| Compound | Space group | System | Functional | Result | experimental value |
|---|---|---|---|---|---|
| tetragonal W5Mo2 | I4/mmm | +1.2% biaxial strain in the (001) plane | DFT-PBE | a 3.217 Å; c-axis length 22.06 Å; density ρ 16.16 g/cm^3; mean nearest-neighbour distance 2.766 Å; shortest W–neighbor distance in the first coordination shell 2.764 Å; distance from W to its farthest first-shell neighbor 2.771 Å | - |
| Ti2InN MAX phase | - | at 3 GPa | DFT-PBEsol | a 3.033 Å; c-axis length 13.82 Å; density ρ 6.774 g/cm^3; mean nearest-neighbour distance 2.285 Å; shortest N–neighbor distance in the first coordination shell 2.070 Å; distance from N to its farthest first-shell neighbor 2.070 Å | Ti2InN (P63/mmc) at ambient pressure: a = 3.077, c = 14.021 Å (powder, X-ray diffraction); Ti2InN (hexagonal, P63/mmc) at ambient pressure: density = 6.54 g/cm³ (X-ray density) |
| hexagonal CaCuP | P6_3/mmc | +0.75% biaxial strain in the (0001) plane | DFT (r2SCAN) | a 4.044 Å; c-axis length 7.860 Å; density ρ 4.016 g/cm^3; mean nearest-neighbour distance 2.574 Å; shortest Cu–neighbor distance in the first coordination shell 2.335 Å; distance from Cu to its farthest first-shell neighbor 2.335 Å | unstrained CaCuP (P63/mmc): a = 4.06, c = 7.811 Å (powder XRD) |
| rhombohedral Mg2SnGeO6 | R3 | -0.5% biaxial strain in the (0001) plane | DFT-PBE | a 5.154 Å; c-axis length 14.06 Å; density ρ 5.173 g/cm^3; mean nearest-neighbour distance 1.973 Å; shortest Mg–neighbor distance in the first coordination shell 2.030 Å; distance from Mg to its farthest first-shell neighbor 2.234 Å | - |
| monoclinic TiSi2O6 | C2 | -0.8% uniaxial strain along [010] | DFT-PBEsol | a 9.409 Å; lattice parameter b 4.926 Å; c-axis length 5.681 Å; density ρ 2.524 g/cm^3; mean nearest-neighbour distance 1.647 Å; shortest Ti–neighbor distance in the first coordination shell 1.802 Å | - |
| WGe2SiO8 | Imm2 | at 4 GPa | DFT (LDA) | a 6.099 Å; lattice parameter b 6.199 Å; c-axis length 5.906 Å; density ρ 7.216 g/cm^3; mean nearest-neighbour distance 1.826 Å | - |
| Zr9Ni2P4 | P4/mbm | - | DFT-PBE | a 12.07 Å; c-axis length 3.677 Å | a = 12.086, c = 3.643 Å (296 K, diffraction) |
| HgNiC2O6 | R-3 | - | PBE+U | a 4.867 Å; c-axis length 16.08 Å | - |